First-principles data

GaLiO<sub>2</sub> in P4/mmm
functional: DFT (PBE)
cell volume per atom: 8.6 Å³/atom
expt.: GaLiO2 (Pna21): volume 10.75 Å³/atom (diffraction)

defect chalcopyrite Ga<sub>2</sub>HgSe<sub>4</sub>
functional: DFT-LDA
cell volume per atom: 24.6 Å³/atom

Sc2Ge2Te5 in P-3m1, -2% biaxial strain in the (0001) plane
functional: DFT-LDA
cell volume per atom: 26.4 Å³/atom

Ti2NbC2N in I4mm, -1.5% uniaxial strain along [100]
functional: PET-OMAD-S (machine-learned potential)
cell volume per atom: 10.0 Å³/atom

TiCuRbN<sub>2</sub> in P-4m2, -0.75% uniaxial strain parallel to [001]
functional: PET-OMAD-S (machine-learned potential)
cell volume per atom: 16.2 Å³/atom

TiW6 in Fmmm, +2.4% biaxial strain in the (001) plane
functional: DFT (PBEsol)
cell volume per atom: 16.1 Å³/atom

bcc Cr
functional: DFT (PBE)
cell volume per atom: 11.4 Å³/atom
expt.: volume 11.99 Å³/atom (diffraction)

Zr<sub>2</sub>N in P4<sub>2</sub>/mnm, (001) in-plane biaxial strain of -1.5%
functional: PET-OMat-S (machine-learned potential)
cell volume per atom: 15.9 Å³/atom

Mo<sub>2</sub>W in P-3m1, (0001) in-plane biaxial strain of +2.4%
functional: r²SCAN+rVV10
cell volume per atom: 16.1 Å³/atom

Ga<sub>2</sub>CO in P3m1, under 10 GPa pressure
functional: DFT (PBE)
cell volume per atom: 12.0 Å³/atom

TiHfSiGe in Pmmm
functional: DFT (PBEsol)
cell volume per atom: 16.5 Å³/atom

NbTaC<sub>2</sub> in P4/mmm
functional: DFT (PBEsol)
cell volume per atom: 11.0 Å³/atom